We ran DFT (PBEsol) on monoclinic KNaCr2Se4 (C2/m, #12) (spins antiparallel between neighbouring (010) planes) and found that its volume is 21.3 Å³ per atom. When cubic NiSe2 (Pa-3, #205) ((111) in-plane biaxial strain of +3%) is calculated with DFT (PBEsol), the density of states within about 0.4 eV of the Fermi level is 0.631 states/eV per atom, the energy relative to the unstrained cell is 16.02 meV/atom and the mean in-plane stress, positive in tension is 4.817 GPa. We ran rVV10 on AlInP2 (P4/mmm) (remark: doubtful) and found that its mean Fermi velocity is 5.440 10⁵ m/s. We ran DFT-LDA on zinc-blende GaSb (F-43m, #216) (+3% strain applied along the [110] axis) (remark: doubtful: the gap is so narrow that the bands may be crossed or inverted) and found that its calculated band gap is 0.06 eV. As measured, unstrained GaSb (zincblende, F-43m) has a band gap of 0.81 eV (4 K). We ran hybrid DFT (HSE06) on orthorhombic K2CuSb (Cmcm, #63) and found that its calculated band gap is 1.81 eV. When Na2MnC2O6 (P21/c) is calculated with DFT (r2SCAN), the largest spin moment on one atom is 4.560 μB. We ran rev-vdW-DF2 on TaPtSe4 (C2/m) and found that its formation energy is -0.48 eV per atom. We ran DFT (PBE) on orthorhombic Nb3Ni4B7 (Cmcm, #63) and found that its net magnetic moment is 0.00 μB per atom. We ran DFT (PBE) on monoclinic HfTa2Nb4N7 (Cm, #8) ((001) in-plane biaxial strain of +1%) and found that its lattice constant a is 10.47 Å, its lattice constant b is 3.135 Å, its lattice constant c is 9.511 Å, its density is 10.81 g/cm³, its mean distance to the nearest neighbour is 2.191 Å and its shortest distance from Ta to its first shell of neighbours is 2.116 Å. When hexagonal YSi2 (P6/mmm, #191) is calculated with DFT-LDA, the density of states within about 0.2 eV of the Fermi level is 0.612 states/eV per atom and the mean Fermi velocity is 6.656 10⁵ m/s. When orthorhombic GeSe is calculated with rVV10, the bulk modulus is 29 GPa. Experiment gives it a bulk modulus of 37.9 GPa. We ran SevenNet-0 (machine-learned potential) on orthorhombic TiGe2O6 (C222, #21) (constrained to the TiSi2O6 lattice) (remark: without LO-TO splitting) and found that its highest zone-center phonon frequency is 1069 cm⁻¹.